First-principles data

trigonal LiAu₂ (space group P3̄m1) by optB88-vdW => formation energy -0.35 eV per atom
tetragonal EuMnCoAs₂ (space group I4̄m2), uniaxial strain ε = +2.4% along [110] by DFT-PBEsol => net magnetic moment 1.36 μB per atom
orthorhombic ScInN₂ (space group Pmn2₁), uniaxial strain ε = +2.4% along [001] by B3PW91 => calculated smallest direct gap 2.821 eV
orthorhombic Ga₄BiAs₂Sb (space group Pmm2) by PET-OMat-S (machine-learned potential) => volume 27.7 Å³ per atom
LaAgV2O6 (space group P4/mmm), at 8 GPa by DFT-PBE (remark: doubtful) => spin polarisation near the Fermi level 16.82 %
tetragonal InPS₄ (space group I4̄) by PET-OMAD-S+D3(BJ) (machine-learned potential) => shear modulus (Hill average) 18.74 GPa, Young's modulus (Hill average) 46.96 GPa, elastic constant C11 55.17 GPa, elastic constant C12 22.70 GPa, elastic constant C13 22.78 GPa, elastic constant C33 40.89 GPa [experiment: C11 43.8 GPa (Brillouin scattering), C12 8.9 GPa (Brillouin scattering), C13 26.6 GPa (Brillouin scattering), C33 40.7 GPa (Brillouin scattering)]
trigonal In₂PAs (space group P3m1) by GFN1-xTB (tight binding) => lowest optical phonon at the zone centre (negative if imaginary) 21.17 cm⁻¹
WRuN (space group P4/nmm) by DFT (LDA) => density of states within about 0.2 eV of the Fermi level 0.709 states/eV per atom